Relaxed structures from a DFT study of K on In's site in InN (P63mc)

They can include metastable forms and reference structures, such as a clean host or a free molecule. Learned potentials proposed many of the starting structures, and made any amorphous part.

A periodic cell (In69KN70, charge +2), relaxed in r2SCAN with forces of up to 0.14 eV/Å left:
140
Lattice="10.6423 6.1444 -5.7219 3.5474 12.2887 5.7219 12.4161 -3.0722 5.7219" pbc="T T T"
N 8.866 5.116 -3.557
N 12.395 5.126 -3.551
N 10.614 8.202 -3.001
In 7.083 4.088 -2.848
In 10.635 4.083 -2.823
In 12.405 7.163 -2.811
In 8.837 7.115 -2.722
N 7.073 4.087 -0.684
N 10.617 4.113 -0.678
N 14.149 4.097 -0.721
N 17.662 4.073 -0.718
N 15.995 7.175 -0.664
N 14.187 10.236 -0.656
N 12.382 13.27 -0.69
N 8.794 7.132 -0.584
N 12.476 7.139 -0.638
N 10.621 10.296 -0.6
In 10.641 8.188 -0.135
In 7.128 2.053 0.02
In 10.642 2.063 -0.009
In 14.197 2.064 -0.02
In 12.395 5.115 0.032
In 15.858 5.125 0.007
In 5.342 5.177 0.015
In 14.201 8.192 0.041
In 17.737 8.259 0.017
In 15.97 11.237 0.037
In 8.857 11.299 0.042
In 14.185 14.171 0.026
In 3.813 2.255 0.126
In 8.844 5.098 0.057
In 19.064 5.344 0.126
In 7.076 8.223 0.058
In 12.405 11.247 0.052
K 22.245 5.441 0.36
N 10.614 2.091 2.142
N 14.217 2.094 2.13
N 10.638 8.202 2.099
N 17.745 14.358 2.143
N 5.32 -1.012 2.171
N 7.087 2.045 2.185
N 3.543 2.052 2.2
N 17.745 2.055 2.177
N 1.773 5.127 2.182
N 5.309 5.104 2.175
N 8.847 5.128 2.207
N 12.416 5.123 2.189
N 15.976 5.128 2.164
N 19.528 5.122 2.171
N 7.066 8.218 2.215
N 14.204 8.197 2.202
N 17.762 8.188 2.178
N 21.303 8.209 2.159
N 8.846 11.285 2.208
N 12.413 11.268 2.213
N 15.968 11.262 2.209
N 19.511 11.287 2.169
N 10.632 14.342 2.167
N 14.171 14.333 2.184
In 8.887 1.045 2.847
In 12.42 1.119 2.846
In 15.947 1.059 2.845
In 8.877 7.197 2.827
In 12.394 7.186 2.83
In 10.626 10.225 2.838
In 15.973 13.337 2.826
In 17.734 16.393 2.847
In 5.335 1.014 2.901
In 3.525 4.129 2.911
In 7.087 4.1 2.876
In 10.634 4.124 2.872
In 14.188 4.114 2.885
In 17.721 4.09 2.89
In 5.32 7.151 2.885
In 15.976 7.172 2.863
In 19.55 7.202 2.894
In 14.182 10.24 2.877
In 17.759 10.244 2.859
In 7.07 10.269 2.865
In 21.287 10.263 2.855
In 8.859 13.326 2.857
In 12.401 13.311 2.875
In 19.511 13.332 2.851
In 23.071 7.224 2.96
N 12.407 1.3 4.928
N 8.908 1.064 5.032
N 15.95 1.081 5.02
N 7.106 4.119 5.04
N 17.741 4.124 5.036
N 10.612 4.221 5.029
N 14.212 4.156 5.041
N 5.352 7.116 5.047
N 8.865 7.227 5.003
N 12.409 7.201 5.009
N 15.981 7.178 5.027
N 19.52 7.181 5.049
N 3.559 9.999 5.01
N 7.061 10.287 5.034
N 10.618 10.263 5.027
N 17.754 10.254 5.035
N 21.276 10.265 5.031
N 8.858 13.32 5.032
N 12.413 13.313 5.042
N 19.526 13.334 5.022
N 23.08 13.34 5.019
N 15.966 13.379 4.978
N 14.181 10.249 5.056
In 15.968 11.333 5.58
In 14.15 2.1 5.733
In 10.672 2.207 5.705
In 15.968 5.14 5.73
In 8.85 5.2 5.72
In 12.426 5.161 5.711
In 7.095 8.205 5.698
In 10.641 8.211 5.707
In 14.194 8.178 5.677
In 17.737 8.199 5.702
In 8.849 11.268 5.727
In 12.393 11.268 5.701
In 19.519 11.295 5.703
In 23.056 11.255 5.716
In 21.295 14.326 5.738
In 5.233 11.078 5.772
In 24.919 14.113 5.76
N 15.965 11.412 7.722
N 12.421 5.138 7.891
N 15.97 5.084 7.888
N 10.648 8.201 7.884
N 14.211 8.177 7.869
N 17.708 8.205 7.884
N 12.43 11.267 7.921
N 19.498 11.287 7.912
In 14.277 10.272 8.3
In 17.664 10.303 8.34
In 14.182 4.099 8.585
In 15.967 7.11 8.565
In 12.421 7.184 8.561
In 10.637 10.237 8.551
N 15.385 9.662 10.267
N 16.623 9.708 10.306

A periodic cell (In69KN70, charge +4), relaxed in r2SCAN with forces of up to 0.21 eV/Å left:
140
Lattice="10.6423 6.1444 -5.7219 3.5474 12.2887 5.7219 12.4161 -3.0722 5.7219" pbc="T T T"
N 8.855 5.092 -3.506
N 12.423 5.117 -3.539
N 10.663 8.139 -3.491
In 8.902 7.183 -2.877
In 7.049 4.079 -2.813
In 10.649 4.086 -2.792
In 12.404 7.17 -2.786
N 7.079 4.09 -0.667
N 10.635 4.102 -0.669
N 14.154 4.092 -0.709
N 17.68 4.089 -0.722
N 8.859 7.143 -0.705
N 10.654 10.229 -0.705
N 14.201 10.235 -0.662
N 12.407 13.28 -0.711
N 12.452 7.151 -0.643
N 15.978 7.173 -0.649
In 7.217 2.053 0.011
In 10.672 2.058 -0.004
In 14.214 2.061 -0.014
In 8.86 5.124 0.014
In 12.404 5.112 0.031
In 15.881 5.112 -0.005
In 5.342 5.181 0.018
In 7.12 8.175 0.001
In 10.637 8.178 -0.044
In 14.197 8.198 0.045
In 17.724 8.273 0.007
In 8.89 11.24 -0.029
In 12.407 11.227 0.009
In 15.969 11.245 0.036
In 14.206 14.195 -0.047
In 4.084 2.284 0.165
In 19.075 5.372 0.165
N 10.628 2.042 2.14
N 14.207 2.052 2.136
N 15.972 5.101 2.149
N 10.639 8.177 2.129
N 8.869 11.265 2.142
N 10.655 14.353 2.125
N 14.2 14.373 2.11
N 17.762 14.358 2.122
N 5.331 -1.017 2.166
N 3.562 2.036 2.188
N 7.085 2.042 2.168
N 17.739 2.044 2.166
N 1.776 5.099 2.158
N 5.308 5.098 2.171
N 8.863 5.103 2.172
N 12.411 5.092 2.181
N 19.495 5.11 2.202
N 7.101 8.177 2.17
N 14.195 8.194 2.22
N 17.761 8.191 2.177
N 21.3 8.174 2.157
N 12.428 11.261 2.191
N 15.968 11.262 2.229
N 19.517 11.27 2.172
In 8.878 1.031 2.845
In 15.954 1.039 2.842
In 8.886 7.149 2.834
In 12.395 7.145 2.819
In 15.985 7.145 2.815
In 23.061 7.108 2.824
In 7.121 10.222 2.81
In 10.633 10.213 2.81
In 21.302 10.22 2.8
In 8.908 13.295 2.819
In 12.433 13.33 2.798
In 19.529 13.322 2.825
In 15.982 13.353 2.794
In 5.35 1.003 2.922
In 12.415 1.086 2.877
In 3.53 4.119 2.904
In 7.092 4.098 2.86
In 10.632 4.081 2.873
In 14.191 4.092 2.862
In 17.714 4.074 2.893
In 5.337 7.148 2.852
In 19.548 7.188 2.878
In 14.186 10.235 2.895
In 17.767 10.236 2.863
In 17.777 16.377 2.875
N 11.41 -2.181 4.686
N 10.357 -1.911 4.944
N 15.96 1.041 5.018
N 8.853 1.075 5.008
N 12.438 1.121 4.975
N 7.094 4.133 5.026
N 10.624 4.082 5.034
N 14.218 4.137 5.02
N 17.749 4.11 5.039
N 5.366 7.139 5.025
N 12.39 7.134 4.986
N 16 7.128 4.981
N 19.538 7.141 5.029
N 8.909 7.154 5.004
N 3.549 10.181 4.979
N 7.121 10.229 4.985
N 10.602 10.22 4.978
N 21.288 10.201 4.974
N 8.978 13.275 4.988
N 12.468 13.339 4.96
N 19.535 13.343 4.993
N 23.029 13.279 4.981
N 15.987 13.389 4.953
N 17.783 10.234 5.089
N 14.183 10.233 5.167
In 16.013 11.363 5.526
K 13.48 -1.055 5.628
In 14.193 8.064 5.579
In 17.754 8.127 5.633
In 12.313 11.315 5.588
In 19.596 11.308 5.627
In 10.692 2.019 5.713
In 14.158 2.11 5.714
In 8.885 5.118 5.716
In 12.402 5.092 5.689
In 15.977 5.109 5.732
In 7.159 8.13 5.686
In 10.66 8.185 5.694
In 8.876 11.249 5.732
In 23.026 11.185 5.679
In 21.289 14.348 5.729
In 5.338 10.837 5.859
In 24.808 13.802 5.922
In 14.182 10.237 7.745
N 14.198 8.138 7.796
N 12.371 11.297 7.806
N 15.989 11.337 7.778
N 12.429 5.114 7.866
N 15.972 5.099 7.903
N 10.661 8.2 7.866
N 17.738 8.151 7.859
N 19.569 11.283 7.854
In 17.764 10.236 7.997
In 15.954 7.146 8.518
In 12.416 7.155 8.524
In 14.181 4.069 8.555
In 10.652 10.231 8.553

A periodic cell (In69KN70, charge +1, atomic moments summing to 2.1 μB), relaxed in r2SCAN:
140
Lattice="10.6423 6.1444 -5.7219 3.5474 12.2887 5.7219 12.4161 -3.0722 5.7219" pbc="T T T"
N 8.861 5.107 -3.565
N 12.413 5.113 -3.559
N 10.643 8.193 -3.187
In 7.084 4.082 -2.871
In 10.635 4.094 -2.865
In 8.796 7.128 -2.834
In 12.484 7.129 -2.82
N 21.014 3.938 -0.805
N 7.097 4.093 -0.702
N 10.637 4.1 -0.701
N 14.172 4.097 -0.709
N 17.681 4.092 -0.708
N 8.852 7.157 -0.673
N 12.432 7.157 -0.664
N 15.958 7.172 -0.698
N 14.188 10.238 -0.691
N 10.642 10.259 -0.663
N 12.418 13.304 -0.698
In 3.653 2.078 0.011
In 7.129 2.052 -0.004
In 10.643 2.051 -0.027
In 14.2 2.051 -0.031
In 5.338 5.131 -0.007
In 8.866 5.11 0.005
In 12.408 5.105 0.007
In 15.932 5.126 -0.01
In 19.445 5.12 -0.012
In 7.086 8.195 0.005
In 10.639 8.19 -0.026
In 14.198 8.2 0.012
In 17.727 8.197 -0.007
In 8.853 11.265 0.006
In 12.428 11.267 0.012
In 15.959 11.262 -0.001
In 14.188 14.324 -0.006
N 10.625 2.059 2.139
N 14.208 2.061 2.136
N 10.639 8.19 2.147
N 5.315 -1.023 2.156
N 3.558 2.052 2.167
N 7.097 2.052 2.164
N 17.74 2.05 2.155
N 1.783 5.127 2.167
N 5.317 5.118 2.161
N 8.861 5.119 2.168
N 12.41 5.115 2.171
N 15.956 5.124 2.157
N 19.495 5.121 2.157
N 7.09 8.185 2.168
N 14.189 8.194 2.174
N 17.738 8.194 2.163
N 21.276 8.195 2.161
N 8.861 11.262 2.17
N 12.418 11.263 2.175
N 15.96 11.263 2.168
N 19.503 11.266 2.163
N 10.644 14.329 2.157
N 14.193 14.338 2.163
N 17.734 14.331 2.162
In 8.869 1.021 2.845
In 15.967 1.027 2.838
In 12.417 1.055 2.776
In 8.87 7.169 2.848
In 12.409 7.168 2.844
In 15.964 7.168 2.847
In 10.639 10.234 2.843
In 21.279 10.252 2.847
In 8.875 13.309 2.848
In 12.418 13.313 2.848
In 19.515 13.316 2.843
In 17.744 16.374 2.849
In 5.337 1.018 2.857
In 3.552 4.1 2.868
In 7.09 4.097 2.858
In 10.633 4.099 2.855
In 14.189 4.102 2.85
In 17.719 4.095 2.851
In 5.319 7.164 2.858
In 19.506 7.165 2.854
In 23.057 7.247 2.903
In 7.094 10.23 2.852
In 14.191 10.24 2.864
In 17.733 10.242 2.857
In 15.962 13.309 2.857
N 12.423 1.385 4.901
N 5.66 13.124 4.892
N 8.859 1.023 5.021
N 15.975 1.032 5.016
N 7.087 4.097 5.026
N 10.623 4.137 5.021
N 14.21 4.145 5.018
N 17.737 4.099 5.02
N 5.318 7.161 5.026
N 8.873 7.169 5.016
N 12.412 7.169 5.011
N 15.969 7.177 5.01
N 19.513 7.16 5.019
N 3.541 10.231 5.019
N 7.123 10.202 5.02
N 10.644 10.233 5.011
N 14.193 10.241 5.033
N 17.738 10.244 5.031
N 21.278 10.224 5.012
N 8.921 13.302 5.017
N 12.428 13.312 5.01
N 15.968 13.309 5.03
N 19.515 13.315 5.008
N 23.026 13.263 5.013
K 12.458 -1.022 5.678
In 10.582 2.106 5.724
In 14.255 2.119 5.73
In 8.847 5.136 5.716
In 12.413 5.13 5.708
In 15.983 5.147 5.719
In 7.099 8.164 5.715
In 10.644 8.192 5.707
In 14.188 8.184 5.692
In 17.741 8.189 5.692
In 5.34 11.167 5.728
In 23.048 11.233 5.712
In 8.878 11.255 5.709
In 12.409 11.266 5.692
In 15.962 11.264 5.714
In 19.52 11.273 5.688
In 21.284 14.336 5.704
In 24.796 14.278 5.711
N 12.415 5.114 7.877
N 15.968 5.122 7.886
N 10.644 8.194 7.876
N 14.188 8.171 7.856
N 17.738 8.171 7.859
N 12.395 11.275 7.855
N 15.958 11.263 7.913
N 19.534 11.275 7.857
In 14.152 10.22 8.529
In 17.765 10.226 8.482
In 14.193 4.112 8.579
In 12.412 7.164 8.567
In 15.96 7.171 8.566
In 10.637 10.24 8.568

A periodic cell (In69KN70, charge +3, atomic moments summing to 0.7 μB), relaxed in r2SCAN with forces of up to 0.16 eV/Å left:
140
Lattice="10.6423 6.1444 -5.7219 3.5474 12.2887 5.7219 12.4161 -3.0722 5.7219" pbc="T T T"
N 8.866 5.113 -3.553
N 12.409 5.125 -3.558
N 10.668 8.19 -3.063
In 7.075 4.089 -2.844
In 10.638 4.082 -2.822
In 8.877 7.166 -2.835
In 12.447 7.127 -2.72
N 7.081 4.09 -0.687
N 10.642 4.114 -0.688
N 14.193 4.106 -0.716
N 17.751 4.091 -0.721
N 8.814 7.131 -0.663
N 15.999 7.178 -0.674
N 14.195 10.234 -0.678
N 12.388 13.263 -0.717
N 12.488 7.135 -0.588
N 10.631 10.285 -0.627
In 10.633 8.184 -0.133
In 7.206 2.056 0.002
In 10.672 2.064 -0.022
In 14.214 2.067 -0.023
In 8.864 5.117 0.026
In 12.421 5.096 0.044
In 15.932 5.128 -0.009
In 5.353 5.197 0.001
In 7.104 8.203 0.019
In 14.225 8.2 0.049
In 17.75 8.245 0.008
In 12.413 11.236 0.031
In 15.977 11.235 0.017
In 8.863 11.285 0.009
In 14.187 14.166 -0.015
In 4.036 2.289 0.133
In 19.249 5.312 0.095
N 10.624 2.074 2.123
N 14.217 2.081 2.129
N 1.758 5.104 2.137
N 15.986 5.127 2.145
N 10.637 8.193 2.087
N 14.188 14.349 2.142
N 10.647 14.351 2.138
N 17.753 14.362 2.121
N 5.324 -1.009 2.162
N 3.539 2.042 2.167
N 7.085 2.05 2.16
N 17.744 2.05 2.165
N 5.306 5.1 2.158
N 8.859 5.114 2.18
N 12.411 5.109 2.191
N 19.52 5.122 2.168
N 7.08 8.201 2.184
N 14.206 8.2 2.207
N 17.762 8.196 2.172
N 21.288 8.212 2.168
N 8.852 11.279 2.176
N 12.42 11.267 2.195
N 15.969 11.266 2.193
N 19.508 11.289 2.159
In 8.884 1.055 2.833
In 15.952 1.055 2.843
In 14.199 4.12 2.846
In 8.886 7.177 2.813
In 12.394 7.177 2.808
In 15.983 7.168 2.842
In 7.092 10.247 2.831
In 10.63 10.217 2.808
In 21.285 10.261 2.825
In 8.887 13.314 2.824
In 12.419 13.318 2.831
In 15.981 13.341 2.802
In 19.518 13.332 2.831
In 5.344 1.017 2.899
In 12.416 1.113 2.853
In 3.519 4.127 2.89
In 7.091 4.103 2.858
In 10.633 4.099 2.878
In 17.728 4.09 2.866
In 5.328 7.148 2.858
In 19.543 7.197 2.878
In 23.038 7.208 2.931
In 14.188 10.244 2.872
In 17.758 10.248 2.852
In 17.759 16.382 2.855
N 12.439 1.252 4.937
N 8.899 1.065 5.002
N 15.95 1.071 5.024
N 7.106 4.109 5.022
N 10.617 4.136 5.036
N 17.746 4.131 5.016
N 14.219 4.208 5.001
N 5.358 7.123 5.024
N 8.884 7.189 4.988
N 12.403 7.186 4.988
N 15.985 7.183 5.007
N 19.525 7.168 5.034
N 3.531 10.041 4.985
N 10.615 10.246 4.992
N 21.277 10.249 5.005
N 7.084 10.266 5.005
N 17.762 10.257 5.049
N 8.957 13.291 4.993
N 12.462 13.318 4.994
N 19.537 13.345 5.002
N 23.05 13.309 4.987
N 15.991 13.386 4.956
N 14.182 10.249 5.067
In 14.188 8.158 5.636
In 12.371 11.28 5.643
In 15.97 11.347 5.557
In 10.695 2.083 5.72
In 14.169 2.199 5.688
In 12.399 5.146 5.684
In 8.868 5.153 5.707
In 15.985 5.154 5.714
In 7.125 8.165 5.681
In 10.645 8.202 5.688
In 17.748 8.181 5.662
In 23.048 11.225 5.69
In 8.869 11.257 5.721
In 19.545 11.309 5.667
In 21.297 14.34 5.725
In 5.263 10.927 5.804
In 24.848 14.011 5.809
K 13.344 -0.721 6.079
N 15.96 11.385 7.737
N 14.203 8.179 7.848
N 12.424 5.13 7.865
N 15.967 5.079 7.876
N 10.65 8.207 7.863
N 17.713 8.178 7.87
N 12.391 11.294 7.86
N 19.517 11.283 7.896
In 14.206 10.276 8.141
In 17.691 10.266 8.167
In 15.952 7.108 8.529
In 12.411 7.172 8.532
In 10.641 10.238 8.549
In 14.175 4.078 8.558
N 16.375 9.699 10.281
N 15.2 9.763 10.327

A periodic cell (In35KN36, charge +4), relaxed in HSE06 with forces of up to 0.55 eV/Å left:
72
Lattice="10.6423 0 0 5.3212 9.2165 0 0 0 11.4437" pbc="T T T"
In 10.68 8.203 0.026
In 3.904 2.238 0.115
In 6.953 2.247 0.15
In 7.157 7.807 0.173
In 14.19 7.718 0.259
K 11.474 2.105 0.373
N 5.324 5.111 2.124
N 8.868 5.141 2.131
N 12.424 5.129 2.107
N 3.529 2.034 2.167
N 7.131 2.046 2.222
N 7.114 8.194 2.227
N 10.658 8.193 2.163
N 14.204 8.177 2.282
In 5.331 0.985 2.883
N 10.691 2.035 2.875
In 3.528 4.138 2.87
In 7.12 4.154 2.878
In 10.641 4.175 2.89
In 5.354 7.122 2.929
In 8.929 7.146 2.902
In 12.371 7.133 2.911
In 8.872 1.004 2.992
In 1.861 0.956 3.084
N 5.322 1.016 5.004
N 3.564 4.139 5.017
N 7.106 4.162 5.013
N 10.66 4.253 5.032
N 5.36 7.145 5.043
N 8.912 7.179 5.035
N 12.398 7.166 5.034
N 8.817 1.004 5.238
N 1.879 0.992 5.262
In 10.683 2.163 5.356
In 7.001 2.141 5.631
In 3.655 2.127 5.71
In 7.137 8.094 5.727
In 14.195 8.074 5.652
In 10.659 8.205 5.749
In 5.334 5.122 5.757
In 12.432 5.144 5.763
In 8.886 5.151 5.751
In 8.885 1.068 7.666
N 10.662 2.163 7.686
N 7.062 2.105 7.833
N 14.219 8.182 7.839
In 1.768 1.065 7.906
N 3.604 2.086 7.911
N 5.334 5.141 7.923
N 8.865 5.161 7.895
N 12.448 5.158 7.909
N 7.109 8.183 7.917
N 10.664 8.22 7.913
In 7.124 4.123 8.544
In 12.446 7.204 8.549
In 5.361 1.035 8.556
In 3.55 4.129 8.56
In 10.649 4.139 8.551
In 5.326 7.192 8.55
In 8.9 7.189 8.575
N 9.878 0.821 10.294
N 8.843 1.085 10.51
N 3.535 4.117 10.746
N 7.141 4.13 10.728
N 10.661 4.176 10.664
N 8.918 7.214 10.742
N 12.447 7.229 10.726
N 5.411 1.037 10.752
N 5.346 7.174 10.755
In 5.354 5.102 11.411
In 8.972 5.094 11.419
In 12.348 5.153 11.385

A periodic cell (In35KN36, charge +3, net moment 1 μB), relaxed in HSE06 with forces of up to 0.60 eV/Å left:
72
Lattice="10.6423 0 0 5.3212 9.2165 0 0 0 11.4437" pbc="T T T"
In 5.314 5.044 0.012
In 10.639 8.208 0.026
In 3.851 2.2 0.121
In 6.985 2.202 0.111
In 7.041 7.927 0.106
In 14.228 7.962 0.115
K 11.325 2.372 0.474
N 12.393 5.134 2.111
N 8.832 5.153 2.135
N 3.502 2.02 2.177
N 7.109 2.037 2.188
N 5.296 5.081 2.163
N 7.056 8.204 2.199
N 10.63 8.197 2.167
N 14.191 8.196 2.203
In 5.315 0.991 2.895
N 10.651 2.083 2.928
In 3.489 4.122 2.878
In 7.101 4.128 2.886
In 10.603 4.225 2.945
In 5.302 7.123 2.903
In 8.869 7.173 2.873
In 12.384 7.16 2.877
In 8.853 1.002 2.973
In 1.799 0.964 3.064
N 5.312 1.03 5.024
N 3.528 4.114 5.021
N 7.086 4.121 5.028
N 5.311 7.14 5.032
N 8.869 7.19 5.013
N 12.397 7.185 5.016
N 10.631 4.272 5.073
N 1.836 0.991 5.233
N 8.789 0.995 5.165
In 10.623 2.155 5.388
In 3.605 2.097 5.722
In 7.036 2.093 5.697
In 5.305 5.105 5.727
In 7.091 8.109 5.716
In 14.174 8.135 5.694
In 10.633 8.198 5.721
In 8.84 5.168 5.752
In 12.422 5.165 5.755
N 10.619 2.201 7.644
N 3.549 2.059 7.925
N 7.06 2.075 7.897
N 5.3 5.091 7.893
N 8.816 5.18 7.893
N 12.438 5.173 7.9
N 7.056 8.172 7.893
N 10.627 8.212 7.89
N 14.204 8.183 7.875
In 1.692 1.062 8.004
In 8.904 1.073 8.032
In 10.622 4.175 8.53
In 5.301 7.126 8.55
In 5.318 1.022 8.556
In 3.514 4.108 8.566
In 7.095 4.117 8.555
In 8.855 7.206 8.58
In 12.409 7.212 8.555
N 0.424 0.529 10.258
N 9.905 0.59 10.31
N 10.645 4.375 10.617
N 5.398 1.038 10.747
N 7.136 4.099 10.734
N 5.308 7.022 10.745
N 8.84 7.281 10.748
N 12.441 7.308 10.725
N 3.486 4.078 10.753
In 8.918 5.165 11.415
In 12.37 5.247 11.383

A periodic cell (In35KN36, charge +2), relaxed in HSE06 with forces of up to 0.85 eV/Å left:
72
Lattice="10.6423 0 0 5.3212 9.2165 0 0 0 11.4437" pbc="T T T"
In 5.329 5.044 0.035
In 14.301 8.039 0.028
In 7.009 8.082 0.039
In 10.649 8.201 0.021
In 3.672 2.193 0.114
In 6.821 2.195 0.118
K 10.123 2.385 0.408
N 8.871 5.139 2.124
N 12.442 5.149 2.135
N 3.531 2.03 2.188
N 7.122 2.021 2.178
N 5.334 5.066 2.185
N 7.076 8.202 2.168
N 10.649 8.2 2.172
N 14.229 8.198 2.157
In 5.319 0.991 2.92
N 10.628 2.097 2.905
In 3.523 4.117 2.898
In 7.142 4.111 2.895
In 10.662 4.231 2.949
In 5.331 7.129 2.883
In 8.871 7.177 2.86
In 12.428 7.181 2.856
In 1.773 0.996 2.96
In 8.849 0.963 3.011
N 3.553 4.098 5.04
N 7.12 4.088 5.04
N 5.335 7.136 5.024
N 8.88 7.191 5.007
N 12.429 7.194 5.005
N 1.848 0.993 5.123
N 5.331 1.035 5.055
N 10.657 4.269 5.076
N 8.812 0.981 5.158
In 10.653 2.139 5.401
In 3.574 2.065 5.737
In 5.338 5.096 5.718
In 8.861 5.17 5.747
In 12.449 5.172 5.746
In 14.205 8.138 5.726
In 7.105 8.158 5.707
In 10.654 8.187 5.718
In 7.08 2.062 5.754
N 10.637 2.213 7.623
N 3.537 2.046 7.936
N 5.331 5.061 7.882
N 8.825 5.18 7.891
N 12.465 5.177 7.889
N 7.067 8.181 7.873
N 10.649 8.202 7.889
N 14.228 8.161 7.891
N 7.108 2.032 7.957
In 1.666 1.073 8.213
In 8.984 1.053 8.215
In 10.646 4.183 8.514
In 5.312 1.015 8.558
In 3.534 4.104 8.559
In 7.12 4.096 8.566
In 5.336 7.098 8.551
In 8.858 7.213 8.568
In 12.428 7.202 8.584
N 0.652 0.517 10.241
N 10.058 0.474 10.224
N 10.639 4.469 10.595
N 5.265 1.039 10.749
N 3.503 4.09 10.743
N 5.35 6.971 10.73
N 8.828 7.331 10.736
N 7.16 4.071 10.752
N 12.467 7.306 10.752
In 12.385 5.207 11.412
In 8.891 5.268 11.396

A periodic cell (In35KN36, charge +1, net moment 3 μB), relaxed in HSE06 with forces of up to 0.12 eV/Å left:
72
Lattice="10.6423 0 0 5.3212 9.2165 0 0 0 11.4437" pbc="T T T"
In 3.632 2.084 0.013
K 10.731 2.097 0.006
In 8.805 5.16 0.001
In 12.492 5.176 0.014
N 5.319 5.116 2.145
N 10.64 8.188 2.143
N 3.545 2.05 2.166
N 7.088 2.048 2.151
N 8.863 5.113 2.158
N 12.419 5.112 2.166
N 7.09 8.186 2.157
N 14.19 8.182 2.151
N 10.646 2.046 2.576
In 5.325 1.013 2.845
In 5.312 7.157 2.85
In 8.874 7.168 2.845
In 12.411 7.173 2.845
In 1.858 0.968 2.926
In 8.781 0.971 2.903
In 3.556 4.098 2.862
In 7.082 4.089 2.85
In 10.639 4.191 2.93
N 5.329 1.02 5.003
N 3.56 4.103 5.015
N 7.094 4.1 5.007
N 5.325 7.163 5.007
N 8.879 7.173 5.003
N 12.418 7.176 5.003
N 1.794 1.017 5.071
N 8.861 1.019 5.053
N 10.648 4.116 5.075
In 10.642 2.046 5.709
In 3.58 2.063 5.705
In 7.085 2.06 5.709
In 5.33 5.124 5.716
In 8.848 5.136 5.706
In 12.446 5.141 5.707
In 7.098 8.165 5.704
In 10.649 8.196 5.708
In 14.196 8.176 5.709
N 10.639 2.04 7.903
N 3.568 2.057 7.859
N 7.081 2.056 7.858
N 5.321 5.116 7.882
N 8.845 5.125 7.861
N 12.436 5.129 7.861
N 7.092 8.162 7.859
N 10.641 8.188 7.874
N 14.193 8.171 7.858
In 1.801 1.004 8.456
In 10.641 4.12 8.454
In 5.328 1.02 8.562
In 8.832 1 8.552
In 3.55 4.094 8.558
In 7.089 4.088 8.564
In 5.314 7.163 8.563
In 8.87 7.166 8.56
In 12.418 7.172 8.563
N 2.1 0.848 10.601
N 10.655 4.465 10.6
N 8.683 0.916 10.657
N 5.314 1.014 10.728
N 3.553 4.097 10.736
N 7.091 4.087 10.74
N 5.314 7.167 10.739
N 8.878 7.17 10.729
N 12.406 7.166 10.729
In 7.091 2.032 11.42
In 5.327 5.122 11.424
In 7.1 8.115 11.442
In 10.648 8.194 11.416
In 14.176 8.195 11.42

A periodic cell (In35KN36, net moment 2 μB), relaxed in HSE06 with forces of up to 0.12 eV/Å left:
72
Lattice="10.6423 0 0 5.3212 9.2165 0 0 0 11.4437" pbc="T T T"
In 3.589 2.059 0.014
In 7.058 2.062 0.017
In 8.825 5.162 0.026
In 12.477 5.155 0.026
In 7.117 8.162 0.008
In 14.183 8.151 0.01
N 10.646 8.191 2.15
N 3.551 2.047 2.172
N 7.097 2.046 2.173
N 5.326 5.12 2.154
N 8.876 5.119 2.178
N 12.418 5.118 2.176
N 7.101 8.194 2.169
N 14.191 8.192 2.167
N 10.643 2.048 2.454
In 1.77 1.028 2.895
In 5.323 1.017 2.853
In 8.876 1.026 2.897
In 3.555 4.095 2.856
In 7.096 4.096 2.856
In 10.646 4.085 2.906
In 5.326 7.169 2.85
In 8.876 7.173 2.854
In 12.414 7.171 2.853
N 5.33 1.02 5.013
N 3.566 4.106 5.017
N 7.099 4.105 5.016
N 5.332 7.164 5.012
N 8.884 7.174 5.015
N 12.419 7.174 5.013
N 1.812 1.013 5.075
N 8.85 1.011 5.076
N 10.654 4.129 5.084
In 10.652 2.047 5.655
In 3.574 2.059 5.703
In 7.087 2.059 5.701
In 5.332 5.127 5.716
In 8.865 5.135 5.706
In 12.442 5.135 5.706
In 7.107 8.18 5.702
In 10.652 8.197 5.713
In 14.198 8.177 5.7
N 10.644 2.034 7.887
N 3.575 2.063 7.859
N 7.07 2.062 7.858
N 5.324 5.119 7.887
N 8.847 5.129 7.868
N 12.444 5.128 7.867
N 7.095 8.159 7.86
N 10.645 8.189 7.884
N 14.194 8.157 7.857
In 1.812 1 8.49
In 8.834 0.999 8.475
In 10.645 4.115 8.456
In 5.322 1.022 8.572
In 3.555 4.093 8.57
In 7.093 4.092 8.568
In 5.324 7.165 8.568
In 8.869 7.169 8.572
In 12.419 7.167 8.571
N 2.077 0.862 10.605
N 8.565 0.851 10.599
N 10.651 4.468 10.593
N 5.327 1.018 10.738
N 3.562 4.096 10.746
N 7.102 4.094 10.745
N 5.329 7.174 10.745
N 8.887 7.167 10.738
N 12.411 7.165 10.738
K 10.631 2.058 11.338
In 5.332 5.127 11.436
In 10.649 8.197 11.426
